Formula & Symmetry & System & Method & Remark & Result & experiment \\
\hline
monoclinic ordered In0.75Al0.25N & Pm & -3% (001) biaxial strain & GFN1-xTB (tight binding) & - & strain energy E_s 12.84 meV/atom; mean in-plane normal stress in the tension-positive convention -4.284 GPa & - \\
tetragonal Sn & I4/mmm & - & DFT (LDA) & - & mass density 5.549 g/cc; mean distance to the closest neighbouring atom 2.784 Å; a-axis length 7.887 Å; lattice parameter c 4.568 Å; mean Sn-site bond distance (CN = 4) 2.801 Å & Sn (β (white), I41/amd): density = 7290 kg/m³, or 7.29 g/cm³ (293 K) \\
hexagonal Ni-Fe compound NiFe & P-6m2 & - & DFT-PBEsol & - & net magnetization 1.54 μ_B/atom & Fe0.5Ni0.5 (alloy, Fm-3m): saturation moment per atom = 1.69 μB (experimental value quoted from Swartzendruber et al.) \\
trigonal ordered MoS0.5Se0.5Te & P3m1 & +2% biaxial strain in (0001), no Poisson relaxation & DFT (LDA) & - & strain energy E_s 10.71 meV/atom; mean in-plane normal stress in the tension-positive convention 4.076 GPa & - \\
trigonal ordered Mg0.5Zn0.5O & P3m1 & -1% (0001) biaxial strain & PET-OMat-S (machine-learned potential) & - & strain energy E_s 1.560 meV/atom; mean in-plane normal stress in the tension-positive convention -2.038 GPa & - \\
tetragonal lead zirconium titanium oxide Pb3ZrTi2O9 & P4/mmm & - & DFT-PBEsol & - & a-axis length 4.013 Å; lattice parameter c 11.91 Å; mass density 8.246 g/cc; mean distance to the closest neighbouring atom 2.125 Å & - \\
trigonal InGa3N3Sb & P3m1 & -1% (0001) biaxial strain & DFT (LDA) & - & DOS near E_F (about ±0.2 eV) 0.144 states/eV per atom & - \\
sulvanite Cu3NbSe4 & - & - & PBE+D3(BJ)-ATM & - & formation energy per atom -0.44 eV atom⁻¹ & - \\
orthorhombic Re-Ni compound Re5Ni & Cmmm & P = 7.5 GPa & SCAN & - & calculated E_gap 0.00 eV & - \\
tetragonal SrC2 & I4/mmm & -3% [110] uniaxial strain & DFT-PBE & without LO-TO splitting & maximum zone-center phonon frequency (no LO-TO splitting) 1860 1/cm & unstrained SrC2 (I4/mmm): highest zone-centre phonon = 1850 cm⁻¹ (powder) \\
hexagonal InBNAs & P-6m2 & - & PBE+D4 & without LO-TO splitting & maximum zone-center phonon frequency (no LO-TO splitting) 719 1/cm & - \\
W2SSe2Te & Cm & +1.2% shear strain between [001] and [010] & MACE-MPA-0+D3(BJ) (machine-learned potential) & - & strain energy E_s 0.640 meV/atom; shear stress τ 0.807 GPa & - \\
Sr2TiNbO6 & P4/mmm & -1.5% uniaxial strain along [100] & SevenNet-0 (machine-learned potential) & - & strain energy E_s 2.439 meV/atom; applied uniaxial stress (σ > 0 for tension) -4.069 GPa & - \\
cubic ZrNF & F-43m & +0.5% [001] uniaxial strain & HSE06@PBE & - & calculated smallest direct gap 5.450 eV & - \\
cubic Laves phase LaAl2 & Fd-3m & - & DFT-PBEsol & - & mass density 4.892 g/cc; mean distance to the closest neighbouring atom 3.014 Å; a-axis length 8.060 Å; mean La-site bond distance (CN = 16) 3.379 Å & density = 4.74 g/cm³ (X-ray density), a = 8.153 Å (Cu2Mg type) \\
monoclinic HfSnS2Se2 & Pm & +1% [001] uniaxial strain & PET-OMAD-S+D3(BJ) (machine-learned potential) & - & strain energy E_s 0.623 meV/atom; applied uniaxial stress (σ > 0 for tension) 0.900 GPa & - \\
bcc Mo & - & - & PBE+SOC & - & DOS near E_F (about ±0.2 eV) 0.624 states/eV per atom & - \\
rock salt TiC & - & - & DFT-PBEsol & - & Poisson's ratio (Voigt–Reuss–Hill average) 0.214; longitudinal sound speed in the polycrystalline material 10.15 km/s; v_t (polycrystal) 6.124 km/s; Debye temperature from elastic wave velocities 938.7 K; Fermi velocity averaged over the Fermi surface 5.611 10⁵ m/s & Poisson's ratio = 0.191 (NaCl type, 293 K), longitudinal speed of sound = 10.09 km/s (ceramic, 96% dense, pulse-echo ultrasonic), transverse speed of sound = 6.1 km/s (ceramic, 96% dense, pulse-echo ultrasonic), Debye temperature = 935 K (single crystal, 295 K, from elastic constants, ultrasonic coherent pulse/cw velocities along [110]) \\
GeSc4Te7 & P-3m1 & - & DFT-PBE & - & directionally averaged hole effective mass (harmonic mean) 0.392 m₀ & - \\
wurtzite Si0.5Ge0.5 & - & +1.2% (0001) biaxial strain & DFT (r2SCAN) & - & a-axis length 3.950 Å; lattice parameter c 6.434 Å; mass density 3.847 g/cc; mean distance to the closest neighbouring atom 2.417 Å; minimum first-shell distance around Si 2.417 Å; longest Si–neighbour distance in the first coordination sphere 2.418 Å & - \\
rhombohedral CsICl2 & R-3m & +3% shear deformation between [0001] and [1-100] & PBE+D3 & - & softest optical mode frequency at q = 0 (negative if unstable) 49.78 1/cm & - \\
rhombohedral ScSbSTe2 & R3m & - & optB88-vdW & - & elastic stiffness coefficient c44 26.17 GPa; Poisson's ratio (Voigt–Reuss–Hill average) 0.246; longitudinal sound speed in the polycrystalline material 3.786 km/s; v_t (polycrystal) 2.196 km/s; Debye temperature from elastic wave velocities 237.5 K & - \\
HgZrO2Se & P4/mmm & - & MACE-MPA-0 (machine-learned potential) & - & V/N 19.3 Å³/atom & - \\
2H-WSSe & - & - & DFT (LDA) & - & directionally averaged hole effective mass (harmonic mean) 0.713 m₀ & - \\